DFT results

Crystal & Space group & System & experiment & Method & Remark & Result \\
\hline
barium monoferrite (BaFe2S4) & I4/m & +1.6% biaxial strain in the (001) plane & - & r²SCAN+rVV10 & doubtful & effective mass of electrons 3.00 mₑ \\
sodium hexafluoroindate & Fm$\bar{3}$m, No. 225 & - & - & DFT-PBEsol & - & effective mass of electrons 0.57 mₑ \\
ZrV$_{5}$CN$_{5}$ & P3m1, No. 156 & biaxial ε$_{∥}$ = -1%, (0001) plane & - & DFT-PBEsol & - & calculated bandgap energy 0.00 eV \\
Sc$_{5}$InN$_{6}$ & Cmmm, No. 65 & - & - & AM05 & doubtful: the gap is so narrow that the bands may be inverted & orientationally averaged effective hole mass (harmonic average) 0.328 mₑ \\
tin difluoride & P4$_{1}$2$_{1}$2, No. 92 & -0.8% strain applied along the [100] axis & unstrained SnF2 (P212121): volume 18.11 Å³/atom (diffraction) & DFT-PBE & - & V/N 19.9 Å3/atom \\
lithium metaarsenate & R3m, No. 160 & - & - & r²SCAN+D3(BJ) & - & heat of formation -1.34 eV/atom \\
tetragonal tungstia & P4/ncc, No. 130 & biaxial ε$_{∥}$ = +1.2%, (001) plane & - & DFT (r2SCAN) & doubtful & orientationally averaged effective hole mass (harmonic average) 2.727 mₑ \\
Ti$_{3}$HfCN$_{3}$ & R3m, No. 160 & - & - & PET-OMat-S (machine-learned potential) & - & heat of formation -1.56 eV/atom \\
ZrTi$_{3}$O$_{8}$ & C222, No. 21 & +0.5% strain applied along the [010] axis & - & GFN1-xTB (tight binding) & doubtful & effective mass of electrons 1.26 mₑ \\
diantimony tritelluride & - & two-dimensional structure, +0.8% uniaxial strain along the shortest lattice vector & - & DFT (LDA) & - & VBM depth below vacuum 5.12 eV \\
Hf$_{2}$N$_{2}$S & P$\bar{3}$m1, No. 164 & - & - & SevenNet-0 (machine-learned potential) & - & G$_{VRH}$ 48.98 GPa; Hill-averaged Young's modulus 133.3 GPa; elastic modulus C$_{11}$ 255.8 GPa; elastic modulus C$_{12}$ 144.2 GPa; elastic modulus C$_{13}$ 106.1 GPa; elastic modulus C$_{33}$ 226.9 GPa \\
D023 zirconium trialuminide & - & +4.5% (001) biaxial strain, out-of-plane dimension fixed & - & DFT (r2SCAN) & - & D(E) averaged from about 0.2 eV below to about 0.2 eV above E$_{F}$ 0.294 states/eV per atom; strain-induced change in total energy 56.46 meV atom⁻¹; half-trace of the in-plane stress tensor (compression negative) 10.46 GPa \\
HfSiC$_{2}$ & P6$_{3}$mc, No. 186 & - & - & SevenNet-l3i5+D3(BJ) (machine-learned potential) & - & heat of formation -0.03 eV/atom \\
Ge$_{5}$Si$_{9}$ & Cm, No. 8 & applied [001]–[010] shear of +2.4% & - & PW91 & - & orientationally averaged effective hole mass (harmonic average) 0.168 mₑ \\
CSi$_{5}$ & P3m1, No. 156 & - & - & DFT-PBE & - & D(E) averaged from about 0.2 eV below to about 0.2 eV above E$_{F}$ 0.100 states/eV per atom; G$_{VRH}$ 62.18 GPa; Hill-averaged Young's modulus 154.0 GPa; elastic modulus C$_{11}$ 162.6 GPa; elastic modulus C$_{12}$ 50.69 GPa; elastic modulus C$_{13}$ 54.48 GPa \\
MnZnO2 & P3m1 & -0.8% uniaxial strain along [1-100] & - & DFT-PBEsol & not the ground state & magnetic moment 1.24 Bohr magnetons per atom \\
CoNiGeSi & Pmn2$_{1}$, No. 31 & - & - & DFT-PBE & - & D(E) averaged from about 0.2 eV below to about 0.2 eV above E$_{F}$ 0.348 states/eV per atom \\
SrIn$_{2}$ & P6$_{3}$/mmc, No. 194 & +2% strain applied along the [1$\bar{1}$00] axis & - & revTPSS & - & D(E) averaged from about 0.2 eV below to about 0.2 eV above E$_{F}$ 0.184 states/eV per atom \\
Ta2O5 & Pmm2 & - & - & DFT-PBEsol & - & effective mass of electrons 0.55 mₑ \\
manganous chloride & C2/m, No. 12 & -3% (001) biaxial strain, out-of-plane dimension fixed & - & DFT (LDA) & - & magnetic moment 0.00 Bohr magnetons per atom \\
Cd4S2SeTe & Cm & -3% biaxial strain in the (001) plane & - & DFT-PBEsol & - & V/N 26.9 Å3/atom \\
Cr2MoO9 & Cmmm & at 5 GPa & - & optB88-vdW & doubtful & calculated bandgap energy 0.00 eV \\
t-zirconium(IV) oxide & - & - & highest zone-centre phonon 648 cm⁻¹ (tetragonal, powder, Raman spectroscopy) & revPBE & without LO-TO splitting & top zone-centre optical mode 612 cm⁻¹ \\
PdPt & P$\bar{3}$m1, No. 164 & keeping the PdNi lattice & - & DFT-PBE & - & average nearest-neighbor distance 2.619 Å; mean Pt-site bond distance (CN = 12) 2.675 Å \\